Simulation summary

We ran r2SCAN meta-GGA on hexagonal Os3Ta2W (space group P63/mmc, no. 194) and found that its volume is 16.1 Å³ per atom.
When monoclinic N3PSi (space group P21, no. 4) is calculated with r2SCAN meta-GGA, the volume is 11.2 Å³ per atom.
When orthorhombic B2BaGa2O7 (space group Cmcm, no. 63) is calculated with HSE06 hybrid DFT, the volume is 12.5 Å³ per atom. Experimentally, it has a volume of 12.36 Å³/atom (diffraction).
When triclinic ErNaP2S6 (space group P-1, no. 2) is calculated with r2SCAN meta-GGA, the volume is 22.4 Å³ per atom.
When tetragonal Cu3O4P (space group I-42m, no. 121) (spin-paired calculation) is calculated with r2SCAN+rVV10, the volume is 11.0 Å³ per atom.
We ran r2SCAN meta-GGA on orthorhombic La2MnN3 (space group Immm, no. 71) and found that its volume is 15.2 Å³ per atom.
We ran optB86b-vdW on InO(OH) (space group Pmn21) and found that its volume is 10.2 Å³ per atom. Experiment gives InO(OH) (Pmn21) a volume of 9.80 Å³/atom (diffraction).
We ran r2SCAN+U on orthorhombic CaCl6Mn2 (space group Pnnm, no. 58) and found that its volume is 24.4 Å³ per atom.
When tetragonal AlMo3Si5 (space group I4mm, no. 107) (spin-paired calculation) is calculated with r2SCAN meta-GGA, the volume is 13.6 Å³ per atom.
We ran r2SCAN meta-GGA on cubic AsNiZn (space group F-43m, no. 216) and found that its volume is 14.8 Å³ per atom.
When Ca2PtO4 (space group Pbam) is calculated with GGA-PBE, the volume is 12.9 Å³ per atom.
When orthorhombic GaLiO4Zn2 (space group Cmcm, no. 63) is calculated with r2SCAN meta-GGA, the volume is 11.8 Å³ per atom.